1. Cu2NiSi (Cmce), (110) surface, no spin: DFT (r2SCAN) work function 4.77 eV
2. TiBi2O5 (Cmc21, orthorhombic), Vac(O)⁰ defect: DFT (r2SCAN) total magnetic moment change ΔM upon vacancy formation 0.00 μB
3. RhPtP4 (P21/c), slab: large: DFT (r2SCAN) r2SCAN-calculated hydrogen adsorption energy ΔE_H -0.71 eV, r2SCAN-calculated sulfur adsorption energy ΔE_S -0.61 eV, r²SCAN adsorption energy difference ΔE_H* − ΔE_S* -0.10 eV
4. InGaN2 (P-421m): hybrid DFT (HSE06) theoretical E_g (direct) 1.05 eV, theoretical energy gap including spin-orbit interaction 1.04 eV [experiment: In0.5Ga0.5N (alloy, wurtzite, P63mc): band gap 1.75 eV (film, 295 K, optical absorption)]
5. Hg6SiSe8 (P-42m, tetragonal): r2SCAN+rVV10 density 7.32 g cm⁻³, energy above the lowest-energy combination of other phases 27 meV/atom, cohesive energy per atom 2.34 eV atom⁻¹
6. CuNiAs2(20-21) surface (P-3m1, trigonal), spin polarization neglected: DFT (r2SCAN) E_surf 0.85 J/m²
7. Na5VWS8 (P-4): hybrid DFT (HSE06) theoretical band gap 2.12 eV
8. Ta2Sc4C5 (P2/m, monoclinic): DFT (r2SCAN) E_form -0.75 eV atom⁻¹
9. AlGaLa2O6 (C2/m, monoclinic): r2SCAN+U magnetization M 0.00 μ_B/atom
10. Sn2Zr2Y3Ge (Cmcm, orthorhombic): DFT (r2SCAN) density 6.35 g cm⁻³, energy above the lowest-energy combination of other phases 64 meV/atom, cohesive energy per atom 5.06 eV atom⁻¹, D(E_F) 0.72 per eV per atom
11. GaKO2 (Pbca, orthorhombic): hybrid DFT (HSE06) theoretical band gap 4.95 eV
12. AgCuVO4 (Pnma): hybrid DFT (HSE06) theoretical E_g (direct) 3.01 eV
13. ZrScMgLi3N4 (Cm, monoclinic), Vac(N)⁰ defect, under nitrogen-rich conditions: DFT (r2SCAN) ΔE_f 4.21 eV
14. Os3RuLa2 (R-3m, rhombohedral): DFT (r2SCAN) theoretical band gap 0.00 eV
15. MgLaCsTe3 (Cmcm, orthorhombic): r2SCAN+rVV10 E_form -1.52 eV atom⁻¹
16. Te2Se (P63mc): r2SCAN+rVV10 shear modulus G 14 GPa, Young's modulus of elasticity 36 GPa
17. Mg12Zn7Al2 (Cmmm): DFT (r2SCAN) atomic volume 18.5 Å3/atom
18. Ti16N17 (I4/m): r2SCAN+rVV10 E_form -1.98 eV atom⁻¹
19. MnLi3K2O4 (P42/nnm, tetragonal): r2SCAN+U atomic volume 13.0 Å3/atom
20. YMg5Zn14O21H20F19(001) surface (P1, triclinic): DFT (r2SCAN) E_surf 0.68 J/m²
21. AgVO4 (C2/c): r2SCAN+U E_form -1.35 eV atom⁻¹
22. Mg4CsAs3 (P4/mmm, tetragonal): the study of doping limits (r2SCAN, against HSE06's band edges) lowest Fermi level attainable by p-type doping, referenced to the VBM -0.11 eV, n-type doping limit below the CBM -0.45 eV
23. PbGd15O24 (R-3): DFT (r2SCAN) m_h* along the heaviest direction 11.79 m0, energy separation between the highest and second-highest valence bands at the VBM k-point 0.92 eV, minimum splitting between the top two valence bands near the VBM 0.80 eV, splitting between the spin-up and spin-down valence band maxima 0.02 eV
24. RuY3(010) surface (Pnma, orthorhombic): DFT (r2SCAN) (remark: on (010), next to Y) r2SCAN E_act for surface dissociation of CH4 (gas-phase initial state) 0.55 eV, r2SCAN CH4* dissociation barrier 0.68 eV, r2SCAN saddle-point energy for CH4 dissociation 0.55 eV, adsorption energy ΔE_ads of CH4 dissociated into neighboring fragments, calculated with r2SCAN -1.21 eV
25. SnW9V2 (I4/mmm, tetragonal): DFT (r2SCAN) (remark: the magnetic order is undecided) maximum magnetic moment on an individual atom 1.12 μB, saturation magnetic polarisation J_s 0.00 T, modulus of the electron spin polarization P(E_F) 0.00 %, energy by which FM order is favored over the best competing order -2 meV per magnetic atom
26. AlIr3Ti2 (C2/m, monoclinic): DFT (r2SCAN) magnetization M 0.00 μ_B/atom
27. Cu2CaK2Ge2Se6 (C2, monoclinic): DFT (r2SCAN) density 4.02 g cm⁻³, energy above the lowest-energy combination of other phases 24 meV/atom, cohesive energy per atom 3.56 eV atom⁻¹
28. Li8Ge2TeSe7 (Pm, monoclinic): r2SCAN+rVV10 shear modulus G 13 GPa, Young's modulus of elasticity 33 GPa
29. Al2Ga4Mg3Te12 (C2, monoclinic): hybrid DFT (HSE06) theoretical E_g (direct) 2.50 eV, theoretical energy gap including spin-orbit interaction 2.14 eV
30. In2ZnSiP4 (I-42m, tetragonal): HISS theoretical electronic band gap at the HISS level 2.57 eV, theoretical excess of the smallest direct bandgap over the fundamental bandgap at the HISS level 0.05 eV
31. Hf2CaO5 (Cmcm, orthorhombic): hybrid DFT (HSE06) theoretical band gap 6.38 eV
32. Sc2Rh3Al9 (C2/c), (001) surface: DFT (r2SCAN) E_surf 1.84 J/m²